r2SCAN gives BaIrBiF in P4/nmm a bulk elastic modulus of 65 GPa. PBE predicts that Nb2RuIr in I4/mmm has a D_calc of 12.40 g cm⁻³, an atomization energy per atom of 7.35 eV/atom and a total density of states (TDOS) at E_F of 1.05 per eV per atom. r2SCAN predicts that LiNaCO3 in P1 has a formation energy per atom of -1.95 eV/atom. r²SCAN+rVV10 predicts that rubidium silver phosphide (RbAgP) in P6_3/mmc has a computed energy band gap of 0.00 eV. DD-RSH-CAM with spin-orbit coupling predicts that CuSbS2 in Pnma has a computed bandgap difference (lowest direct − fundamental, DD-RSH-CAM) of 0.05 eV. r2SCAN predicts that niobium nitride (Nb2N3) in Pnma has a D_calc of 7.55 g cm⁻³, a formation energy with respect to competing phases of 74 meV per atom, an atomization energy per atom of 6.51 eV/atom and a total density of states (TDOS) at E_F of 0.37 per eV per atom. r2SCAN gives Ta3Co3B2P in P-6 a D_calc of 12.43 g cm⁻³, a formation energy with respect to competing phases of 58 meV per atom, an atomization energy per atom of 6.60 eV/atom and a total density of states (TDOS) at E_F of 0.41 per eV per atom. rev-vdW-DF2 predicts that silver gold bromide (AgAuBr4) in C2/c has a formation energy per atom of -0.22 eV/atom. PBE gives Sc3ZrB4O12 in R32 a largest site-resolved magnetic moment of 0.23 μ_B, a J_s of 0.05 T, an unsigned degree of spin polarisation at E_F of 89 % and an E(lowest non-FM order) − E(FM) of 23 meV per magnetic atom. r2SCAN gives K2Ag2SnSe4 in Ibam an atomic volume of 28.5 A^3/atom. Experiment gives K2Ag2SnSe4 (P2/c) a volume of 27.74 Å³/atom (diffraction). r2SCAN gives intermetallic LuNiGa in Imm2 a computed energy band gap of 0.00 eV. r²SCAN+U predicts that barium chromium osmium oxide (Ba2CrOsO6) in P-6m2 has a formation energy per atom of -2.44 eV/atom. PBE gives hexagonal LaBr3 a formation energy per atom of -2.02 eV/atom. As measured, it has a formation enthalpy of -208 kcal/mol (298 K). r2SCAN gives intermetallic V3Al in I4/m an atomic volume of 14.2 A^3/atom. r²SCAN+rVV10 gives titanium chloride (TiCl3) in P-1 a D_calc of 2.75 g cm⁻³, a formation energy with respect to competing phases of 84 meV per atom and an atomization energy per atom of 4.11 eV/atom. Experimentally, TiCl3 (hexagonal) has a density of 2.64 g/cm³ (298 K). Experimentally, TiCl3 (phase not stated) has a cohesive energy of 3.93 eV per atom (heats of formation). r2SCAN gives LiAlSi2N4 in Pc a D_calc of 3.13 g cm⁻³, a formation energy with respect to competing phases of 2 meV per atom and an atomization energy per atom of 5.60 eV/atom. r²SCAN+U predicts that LiNi2FeO4 in Imma has a computed energy band gap of 1.11 eV. HSE06 gives sodium silver chloride (NaAgCl2) in P6_3mc a computed energy band gap of 4.14 eV. HSE06 predicts that strontium hafnium oxide (SrHfO3) in R-3c has a computed smallest direct gap of 5.80 eV, a D_calc of 7.61 g cm⁻³ and a formation energy with respect to competing phases of 5 meV per atom. When SrHfO3 (Pnma) is measured, the band gap is 6.1 eV (film, spectroscopic ellipsometry). When SrHfO3 (perovskite) is measured, the density is 7.74 g/cm³ (from unit-cell volume). r2SCAN gives intermetallic Pd2Zn in Pnma an atomic volume of 14.3 A^3/atom. r²SCAN+rVV10 predicts that barium phosphide (BaP3) in C2/m has an atomic volume of 24.2 A^3/atom. r²SCAN+rVV10 predicts that potassium niobium vanadium sulfide (K2NbVS4) in Pmma has a magnetization M of 0.00 μB per atom. r2SCAN gives Au3P3H4 in I212121 an atomic volume of 18.3 A^3/atom. PBEsol gives CaHfF6 in Fm-3m (compare: unasked) a PBEsol equilibrium volume of 19.13 A^3/atom and a formation energy calculated with the PBEsol functional of -3.860 eV/atom. PBE gives Zr2Os2Si in C2/c a magnetization M of 0.00 μB per atom. optB86b-vdW gives LiHS·H2O in Pmn2_1 a computed ΔE (lowest direct gap − fundamental gap, free-standing 1L) of 0.00 eV, a monolayer ionization potential of 6.13 eV, a vacuum-level shift from one side of a freestanding layer to the other of 0.00 eV, a computed band gap increase from bulk to freestanding monolayer of 0.03 eV and a net magnetic moment per unit area of a freestanding monolayer of 0 μB per nm². r²SCAN+rVV10 predicts that rhombohedral CrBr3 has a magnetization M of 0.75 μB per atom. As measured, it has a saturation moment per atom of 0.7725 μB (SQUID magnetometry). LDA gives Ta2Hf3Ge3C in P6_3/mcm (compare: elements) a volume in the local-density approximation of 15.40 A^3/atom and a LDA-calculated formation enthalpy ΔH_f at 0 K of -0.822 eV/atom. r2SCAN predicts that lanthanum lead selenide (La5Pb3Se) in P6_3/mcm has a shear modulus of 31 GPa and an elastic modulus of 78 GPa. r²SCAN+D4 gives Bi2Ge2PoTe4 in P3m1 a computed ΔE (lowest direct gap − fundamental gap, free-standing 1L) of 0.10 eV, a monolayer ionization potential of 4.74 eV, a vacuum-level shift from one side of a freestanding layer to the other of 1.24 eV, a computed band gap increase from bulk to freestanding monolayer of 0.09 eV and a net magnetic moment per unit area of a freestanding monolayer of 0 μB per nm². r²SCAN+rVV10 predicts that cesium lead chloride (CsPbCl3) in P2_1/m has an atomic volume of 34.4 A^3/atom. Experimentally, CsPbCl3 (Pm-3m) has a volume of 35.22 Å³/atom (diffraction). PBE predicts that lithium lutetium selenide (LiLuSe2) in R-3m has a formation energy per atom of -1.66 eV/atom.